DFT results

With DFT-PBEsol, we obtain for RuNi3Ag3Al in R3m a volume of 13.6 Å³/atom.
With HISS, we obtain for Y3MnAl3SiGe in P-6 (spins alternating (0001) planes) a magnetic moment of 0.00 μB/atom.
With DFT (LDA), we obtain for the indium aluminum gallium selenide In₂AlGaSe₆ in R3m, rhombohedral (+0.75% uniaxial strain along [11-20]) a calculated smallest direct gap of 0.440 eV.
Calculations on MnSn6 in Cmcm (at 4 GPa) with DFT-r2SCAN yield a density of states within about 0.4 eV of the Fermi level of 0.512 states/eV per atom, a spin polarisation near the Fermi level of -6.38 % and a largest spin moment on one atom of 3.742 μB.
With HSE06+D3(BJ), we obtain for SnZr₃S₄Se₄ in P3m1, trigonal (remark: doubtful) a calculated smallest direct gap of 0.258 eV.
Calculations on CoPd5 in R32 (-2% biaxial strain in the (0001) plane) with PBEsol+SOC yield a magnetic moment of 0.63 μB/atom.
With r2SCAN+D3(BJ), we obtain for AgInGeS₄ in I4̄, tetragonal a calculated smallest direct gap of 2.182 eV.
Calculations on the indium zirconium nitride InZrN₂ in P4/mmm, tetragonal (on the lattice of YZrN2) with PET-OMat-S (machine-learned potential) yield a shear modulus (Hill average) of 58.73 GPa, a Young's modulus (Hill average) of 155.4 GPa, an elastic constant C11 of 238.8 GPa, an elastic constant C12 of 84.26 GPa, an elastic constant C13 of 106.8 GPa and an elastic constant C33 of 246.6 GPa.
Calculations on MgLi₂SiTe₄ in I4̄2m, tetragonal with PET-OMat-S (machine-learned potential) yield an elastic constant C44 of 14.96 GPa, a Poisson's ratio (Hill average) of 0.294, a longitudinal speed of sound in a polycrystal of 3.402 km/s, a transverse speed of sound in a polycrystal of 1.838 km/s and an elastic Debye temperature of 194.8 K.
With optB88-vdW, we obtain for zinc-blende ZnPo a volume of 33.3 Å³/atom. Measurements on it find a volume of 31.39 Å³/atom (diffraction).
With HSE06+D3(BJ), we obtain for the zirconium tin selenide ZrSn₂Se₆ in P3̄1c, trigonal a calculated smallest direct gap of 1.074 eV.
With DFT-PBEsol, we obtain for intermetallic TaW₄Cr₄ in I4/mmm, tetragonal (-1% biaxial strain in the (001) plane) a density of states within about 0.2 eV of the Fermi level of 0.546 states/eV per atom, an energy relative to the unstrained cell of 4.449 meV/atom and a mean in-plane stress, positive in tension of -5.244 GPa.
Calculations on the yttrium gallium nitride YGaN₂ in P3m1, trigonal (at 3 GPa) with DFT-PBEsol yield a volume of 14.3 Å³/atom.
Calculations on the cobalt nickel silicide Co₂NiSi₂ in P3m1, trigonal (on the lattice of Pd2NiSi2) with DFT-PBEsol yield a calculated band gap of 0.00 eV.
With r2SCAN+D3(BJ), we obtain for AsS in Fm-3m (at 4.5 GPa) a density of 5.044 g/cm³, a mean distance to the nearest neighbour of 2.602 Å and a shortest distance from As to another atom of 2.602 Å. Experimentally, AsS (realgar, P21/c) at ambient pressure has a density of 3.59 g/cm³ (calculated from X-ray cell).
With SevenNet-0+D3(BJ) (machine-learned potential), we obtain for C4H10F4GeS2 in P21/c (at 3 GPa) (remark: without LO-TO splitting) a highest zone-center phonon of 3139 cm-1.
Calculations on intermetallic Ca₄Ni₄Ga in C2/m, monoclinic with optB88-vdW yield a density of states within about 0.2 eV of the Fermi level of 0.556 states/eV per atom.
Calculations on the zirconium manganese antimonide Zr₅MnSb₃ in P6₃/mcm, hexagonal (spins ferromagnetic) with MS-B86bl yield a magnetic moment of 0.27 μB/atom.
Calculations on intermetallic NiAgSn₂ in P2₁/m, monoclinic (-3% uniaxial strain along [010]) with DFT-PBEsol yield a longest distance from Sn to its first shell of neighbours of 3.424 Å and a mean transverse strain of 1.629 %.
With PET-OMat-S (machine-learned potential), we obtain for ScAuAl in P-62c (+0.8% biaxial strain in the (10-10) plane) a volume of 18.9 Å³/atom.
Calculations on TiSnS₂Se₂ in C2/m, monoclinic with vdW-DF3-opt2 yield a density of states within about 0.2 eV of the Fermi level of 0.244 states/eV per atom.
Calculations on Ge₅C₇ in Cm, monoclinic (-2.4% biaxial strain in the (001) plane) with rSCAN yield a density of states within about 0.4 eV of the Fermi level of 0.182 states/eV per atom.
With vdW-DF3-opt1, we obtain for FeAlGe in P42/mmc a bulk modulus of 144 GPa.
Calculations on SiSn in Pnnm with DFT-r2SCAN yield a transverse speed of sound in a polycrystal of 3.071 km/s and an elastic Debye temperature of 337.4 K.
Calculations on ZrNbSe₂Te₂ in P3m1, trigonal with rev-vdW-DF2 yield a density of states within about 0.2 eV of the Fermi level of 0.591 states/eV per atom.
With DFT-r2SCAN, we obtain for B1 InN (on the lattice of HfN) a mean distance to the nearest neighbour of 2.256 Å and a mean distance from the In site to its 6 nearest neighbours of 2.256 Å.
With PET-MAD-S 1.6 (machine-learned potential), we obtain for ordered Mg₀.₈Hg₀.₂S in R3̄m, rhombohedral a volume of 18.4 Å³/atom.
Calculations on intermetallic La₄AgAuPb₄ in Cm, monoclinic with PET-OMAD-S (machine-learned potential) yield a volume of 28.7 Å³/atom.
Calculations on Ba₂Ca₂Zn₂AsPBi₂ in Cm, monoclinic with DFT-r2SCAN (remark: doubtful: the result may have an error that comes from the set-up or the analysis) yield a mean distance from the Zn site to its first shell of neighbours of 2.778 Å.
With DFT-r2SCAN, we obtain for In₃AlSbP₂As in Ima2, orthorhombic a volume of 27.1 Å³/atom.
With PET-MAD-S 1.6 (machine-learned potential), we obtain for AlB2-type TaB2 in P6/mmm (+3.6% uniaxial strain along [11-20]) (remark: without LO-TO splitting) a highest zone-center phonon of 839 cm-1.
With PET-OMat-S (machine-learned potential), we obtain for Cr5Ni in Cmmm a formation energy of 0.12 eV/atom.